Calculated properties

* MgAl2O4 spinel [Fd-3m]: r2SCAN meta-GGA calculated band gap 6.15 eV
* B2 LuIr [Pm-3m]: vdW-DF-cx volume 18.2 Å³ per atom [lab value: volume = 18.46 Å³/atom (diffraction)]
* Tl4PbTe3 [No. 140], geometry optimized at the r²SCAN+rVV10 level: G0W0@r2SCAN calculated least direct gap 0.65 eV [lab value: band gap = 0.19 eV (tetragonal, single crystal, ellipsometry / UV-vis diffuse reflectance)]
* Na3WO4Cl [No. 129]: RPBE lattice constant a 7.771 Å, lattice constant c 5.535 Å [lab value: a = 7.518, c = 5.36 Å (293 K, diffraction)]
* orthorhombic BiNbO4: B3LYP (remark: of the electrons alone, at long wavelengths) refractive index 2.23, birefringence 0.0540
* hexagonal Pr2O3: r2SCANh lattice constant a 3.889 Å, lattice constant c 6.076 Å [lab value: a = 3.85, c = 6 Å (powder X-ray diffraction)]
* Sr2YNbO6 [P21/c]: HSEsol static permittivity 28.8 [lab value: static permittivity = 32 (ceramic, microwave frequency)]
* iseite (Mn2Mo3O8): BEEF-vdW energy of formation -1.84 eV per atom
* monazite LaPO4: r2SCAN0 (remark: of the electrons alone, at long wavelengths) refractive index 1.75, birefringence 0.0518 [lab value: refractive index = 1.785 (monazite, at 589 nm, least principal value)]
* BaCuTeF [No. 129]: HSEsol volume 22.3 Å³ per atom
* α-Al2O3 [No. 167]: r2SCAN+D3 volume 8.4 Å³ per atom [lab value: volume = 8.49 Å³/atom (diffraction)]
* Ba2SmInSe5 [No. 36]: RPBE lattice constant a 4.382 Å, lattice constant b 19.699 Å, lattice constant c 13.708 Å [lab value: a = 4.287, b = 18.805, c = 13.25 Å (153 K, diffraction, on the paper's own axes)]